First-principles data

CuPS$_3$ in No. 136, at p = 1 GPa | DFT-LDA (remark: doubtful: the result may have an error that comes from the set-up or the analysis) | m$_e$* 1.92 m_0
Al$_2$Ag$_5$ in No. 139, at p = 5 GPa | MS0 | mean density of states in a window of roughly ±0.2 eV centred on E$_F$ 0.219 states/eV per atom
Na5CuO2Te in P4/mmm, +2.4% shear strain between [100] and [001] | DFT (PBEsol) | hole effective mass m$_h$* harmonically averaged over directions 1.177 m_0 | energy difference ΔE with respect to the unstrained lattice 0.390 meV atom⁻¹ | tangential stress 0.257 GPa
W$_3$TaSe$_8$ in No. 187, (0001) plane strained biaxially by +1.6%, remaining dimensions unchanged | DFT-LDA | mean density of states in a window of roughly ±0.4 eV centred on E$_F$ 0.206 states/eV per atom
Mg2SbAs3 in Cmc21 | PET-OMat-S+D3(BJ) (machine-learned potential) | formation energy from the elements -0.1 eV atom⁻¹
GaSc$_3$Ca$_2$B$_4$O$_{14}$ in No. 146 | r2SCAN meta-GGA | mean atomic volume 15 Å3/atom
PbGe$_4$SiN$_8$ in No. 82 | PET-OMat-S (machine-learned potential) | mean atomic volume 12 Å3/atom
Eu2STe in P4/mmm, +3% uniaxial strain along [100] | SevenNet-l3i5 (machine-learned potential) | energy difference ΔE with respect to the unstrained lattice 4.186 meV atom⁻¹ | uniaxial stress σ (positive in tension) 1.449 GPa
C$_6$H$_{10}$Cl$_4$N$_4$Pt in No. 2, at p = 1 GPa | r²SCAN+D3(BJ) (remark: doubtful) | hole effective mass m$_h$* harmonically averaged over directions 3.897 m_0
CaCoCuSi2 in I-4m2 | SevenNet-0 (machine-learned potential) | elastic stiffness coefficient c$_{44}$ 44.16 GPa | Poisson's ratio (Hill) 0.333 | polycrystalline longitudinal sound velocity 5.868 km/s | v$_t$ (polycrystal) 2.936 km/s | Debye temperature from elastic constants 392.1 K
Cs2TaCl4I2 in I4/mmm | HSE06 hybrid DFT | computed band gap 0.0 eV
Sn$_2$TiWTe$_8$ in No. 12 | DFT (PBEsol) | formation energy from the elements -0.2 eV atom⁻¹
AlPb$_4$Ca$_5$ in No. 123 | WC | mean density of states in a window of roughly ±0.2 eV centred on E$_F$ 0.415 states/eV per atom
SnCuNi$_3$Ca$_2$Si in No. 156 | DFT (PBEsol) | computed band gap 0.0 eV
MoPb$_3$O$_6$ in No. 12, -1% isotropic strain within the (001) plane | WC | computed smallest direct gap 1.001 eV
LuSb2O4Cl in P4/mmm | MACE-MPA-0 (machine-learned potential) | elastic stiffness coefficient c$_{44}$ 28.32 GPa | Poisson's ratio (Hill) 0.268 | polycrystalline longitudinal sound velocity 4.552 km/s | v$_t$ (polycrystal) 2.563 km/s | Debye temperature from elastic constants 342.4 K
Ru$_5$Co$_2$Fe in No. 65 | DFT (PBEsol) (remark: not the ground state) | total magnetic moment per atom 0.2 μB per atom
indium pyrosilicate in No. 12, +1% uniaxial deformation along [001] | DFT (PBEsol) | d$_{max}$ from Si to its first coordination shell 1.648 Å | ⟨ε$_⊥$⟩ -0.345 %
β-bismuth orthoarsenate | CHGNet 0.3.0 (machine-learned potential) | mean atomic volume 13 Å3/atom; vs lab value: volume 12.58 Å³/atom (diffraction)
Pb$_3$GeS$_2$SeTe in No. 107 | DFT (PBEsol) | mean atomic volume 27 Å3/atom
silver indium ditelluride in No. 156 | DFT-LDA | average v$_F$ 2.855 10⁵ m/s
HfZr2N in Cmc21, -3% biaxial strain in the (010) plane | DFT (PBEsol) | mean density of states in a window of roughly ±0.2 eV centred on E$_F$ 0.664 states/eV per atom | energy difference ΔE with respect to the unstrained lattice 27.62 meV atom⁻¹ | avg. in-plane stress (+ = tension) -8.696 GPa
Pd2Sn in Cmc21 | HSEsol | computed band gap 0.0 eV; vs lab value: Pd2Sn (C37, Pnma): band gap 0 eV (a metal, no gap)
Hf$_3$SiO in No. 63 | DFT (PBEsol) | mean density of states in a window of roughly ±0.2 eV centred on E$_F$ 0.305 states/eV per atom